Calculated properties

DFT-HSE06 predicts that LiGaSiO4 in No. 74 has a calculated VBM–CBM gap of 6.19 eV. DFT-HSE06 gives Cs2HgSiTe4 in P2/c a calculated VBM–CBM gap of 1.77 eV. G0W0@r2SCAN predicts that Rb5Ti4O6F9 in No. 8 (start: r²SCAN) has a lowest direct r2SCAN+G0W0 bandgap of 4.80 eV and an energy of the minimum direct gap above E_g in r²SCAN-based G₀W₀ of 0.00 eV. DFT-HSE06 predicts that MoIn26P26Cl in No. 160 has a calculated VBM–CBM gap of 0.00 eV. r2SCAN+rVV10 gives LaBi3O9 in No. 162 a theoretical density of 7.53 g cm⁻³, a ΔE vs. competing phases of 174 meV atom⁻¹ and an E_coh of 4.29 eV per atom. DFT-r2SCAN predicts that a dilute Ru solute in Nb2Ge in No. 62 has a ΔH_sol(Ru on Nb site) of 0.83 eV, an enthalpy of solution of Ru substituting for Nb at the solubility limit of 1.34 eV and a misfit volume of substitutional ruthenium on the niobium sublattice of -4.8 Å3. r2SCAN+rVV10 predicts that zinc blende boron phosphide(331) surface (remark: may be polar) has a surface energy of 2.64 J m⁻². Measurements on Zn3WN4 (Pmn21) find a band gap of 4.0 eV (powder, diffuse reflectance). QSGW with the vertex gives Zn3WN4 in Pmn21 a quasiparticle band gap from QSGW including vertex corrections of 4.30 eV and an E_g^dir (QSGW + vertex) of 4.54 eV. r2SCAN+rVV10, against HSE06's band edges predicts that H_i in GaSiAsS in No. 160 has a defect donor level below the conduction band edge of 0.88 eV, an acceptor ionisation energy (E_A − E_V) of 0.82 eV, a min(E_T − E_V, E_C − E_T) for the deepest defect level of 0.82 eV and an E_f(H_i⁺, E_F = E_VBM) of 0.87 eV. r2SCAN, at 300 K with vibrations predicts that CaY2Al6 in No. 141 has a r2SCAN volume at 300 K including vibrational effects of 20.72 Å^3/atom. r2SCAN+U predicts that Bi8W4Te2O29 in No. 1 has a formation energy of -1.71 eV per atom. DFT-r2SCAN gives Rh2Au3Zn3 in No. 11 (ISPIN = 1) a volume of 15.1 Å^3/atom. DFT-r2SCAN predicts that KCa4Fe2TiSbO11 in No. 4 has a total magnetic moment per atom of 0.00 Bohr magnetons per atom. DFT-r2SCAN predicts that MgWN2 in No. 187 has a theoretical density of 10.02 g cm⁻³, a ΔE vs. competing phases of 42 meV atom⁻¹ and an E_coh of 5.85 eV per atom. r2SCAN+rVV10 gives Cd3Zn7Cl16 in P-1 a formation energy of -1.28 eV per atom. DFT-r2SCAN gives NdRuHgSi in No. 129 a theoretical density of 8.93 g cm⁻³ and an electronic density of states at the Fermi level N(E_F) of 0.495 per eV per atom. r2SCAN+rVV10 predicts that Sc3RuCl4(130) surface in No. 87 has a surface energy of 0.19 J m⁻². DFT-r2SCAN gives Pd3PbSnGe in No. 62 a formation energy of -0.37 eV per atom. r2SCANh predicts that NaMg7Zn15GaN16 in No. 156 has a calculated VBM–CBM gap of 1.39 eV. DFT-r2SCAN predicts that Sc2Hf5NbN8 in No. 123 has a formation energy of -1.91 eV per atom. r2SCANh predicts that MgHf22MoO24N16 in No. 25 has a volume of 13.8 Å^3/atom. In the lab, Sr2CaWO6 (P21/c) shows a band gap of 3.51 eV (double perovskite, powder, optical gap quoted from earlier work). DFT-HSE06 predicts that monoclinic Sr2CaWO6 has a calculated E_g^dir of 4.72 eV. DFT-r2SCAN gives CaLaGe3 in No. 70 a volume of 26.1 Å^3/atom. DFT-r2SCAN gives LaCuZn in Pnma a calculated VBM–CBM gap of 0.00 eV.